Calculated properties

We ran DFT (r2SCAN) on trigonal Cu$_2$UAs$_2$ (space group P-3m1, #164) and found that its volume is 18.8 Å³ per atom. When orthorhombic Mn$_2$CsF$_6$ (space group Imma, #74) is calculated with r2SCAN+U, the volume is 16.6 Å³ per atom. We ran DFT (r2SCAN) on orthorhombic TlHgPt$_2$Rb (space group Pmmm, #47) and found that its volume is 25.6 Å³ per atom. When orthorhombic CuNa$_4$O$_4$ (space group Cmcm, #63) is calculated with DFT (r2SCAN), the volume is 13.8 Å³ per atom. When monoclinic MnCuB$_2$O$_8$ (space group C2, #5) is calculated with DFT (PBE), the volume is 16.7 Å³ per atom. We ran r2SCAN+rVV10 on triclinic BaFeAlSe₄ (space group P1, No. 1) and found that its volume is 28.1 Å³ per atom. We ran r2SCAN+rVV10 on monoclinic MoLiCl$_4$ (space group P2/c, #13) and found that its volume is 21.0 Å³ per atom. We ran DFT (r2SCAN) on Cs2PdAs2 (space group Cmcm) and found that its volume is 34.4 Å³ per atom. When monoclinic Rb$_2$C$_3$O$_7$ (space group P2$_1$, #4) is calculated with DFT (r2SCAN), the volume is 17.0 Å³ per atom. When tetragonal PtTi$_3$O (space group I4/mcm, #140) is calculated with DFT (r2SCAN), the volume is 13.6 Å³ per atom. When hexagonal PaRbS$_3$ (space group P6$_3$/mmc, #194) is calculated with r2SCAN+rVV10, the volume is 30.8 Å³ per atom. When triclinic Mn$_2$Na$_3$O$_5$ (space group P-1, #2) is calculated with r2SCAN+U, the volume is 10.7 Å³ per atom. We ran DFT (PBE) on tetragonal CsInI₄ (space group I4₁, No. 80) and found that its volume is 83.9 Å³ per atom. Measurements on CsInI4 (P21/c) find a volume of 47.41 Å³/atom (diffraction). We ran r2SCAN+U on orthorhombic MnK$_2$O$_3$ (space group Imma, #74) and found that its volume is 15.8 Å³ per atom. When tetragonal Os$_4$CeB$_4$ (space group P4$_2$/n, #86) is calculated with DFT (r2SCAN), the volume is 12.7 Å³ per atom. We ran DFT (r2SCAN) on Li5Ni2H13 (space group P4/m) and found that its volume is 8.6 Å³ per atom. We ran optB86b-vdW on rhombohedral BiErLi$_2$Te$_4$ (space group R-3m, #166) and found that its volume is 28.4 Å³ per atom. We ran DFT (r2SCAN) on orthorhombic GaScBa$_2$S$_5$ (space group Ima2, #46) and found that its volume is 26.4 Å³ per atom. When rhombohedral AcNaS$_2$ (space group R-3m, #166) is calculated with HSEsol, the volume is 26.7 Å³ per atom. When tetragonal Co$_2$GeSiS$_6$ (space group P4$_2$cm, #101) is calculated with DFT (r2SCAN), the volume is 21.1 Å³ per atom. We ran hybrid DFT (HSE06) on cubic WVBa$_2$O$_6$ (space group Fm-3m, #225) and found that its volume is 13.3 Å³ per atom. When cubic Nb$_6$SbTe (space group Pm-3, #200) is calculated with DFT (r2SCAN), the volume is 18.3 Å³ per atom. We ran DFT (r2SCAN) on NaFeO2 (space group P41212) and found that its volume is 13.8 Å³ per atom. When NaFeO2 (Pna21) is measured, the volume is 13.60 Å³/atom (diffraction). When orthorhombic BiCaCs (space group Cmcm, #63) is calculated with r2SCAN+rVV10, the volume is 43.3 Å³ per atom. We ran r2SCAN+rVV10 on orthorhombic LiCsBrCl (space group Cmcm, #63) and found that its volume is 30.9 Å³ per atom. When ZrRe3B4 (space group P63/m) is calculated with DFT (PBE), the volume is 10.9 Å³ per atom. We ran r2SCAN+rVV10 on CsHgMnCl5 (space group Imma) and found that its volume is 27.7 Å³ per atom. We ran DFT (r2SCAN) on NiSi (space group I4/mcm) (no spin) and found that its volume is 16.0 Å³ per atom. In the lab, NiSi (Pnma) shows a volume of 12.15 Å³/atom (diffraction). We ran DFT (r2SCAN) on tetragonal ThGeO$_4$ (thorium germanate) (space group I4$_1$/amd, #141) and found that its volume is 14.4 Å³ per atom. In experiments on it, the volume is 14.24 Å³/atom (diffraction). We ran DFT (r2SCAN) on hexagonal Pt$_2$NiMgB (space group P-62m, #189) and found that its volume is 13.1 Å³ per atom. When monoclinic Ta$_2$La$_2$O$_7$Br$_2$ (space group C2/m, #12) is calculated with hybrid DFT (HSE06), the volume is 15.5 Å³ per atom. We ran r2SCAN+rVV10 on SnAs2Te4 (space group R-3m) and found that its volume is 29.1 Å³ per atom.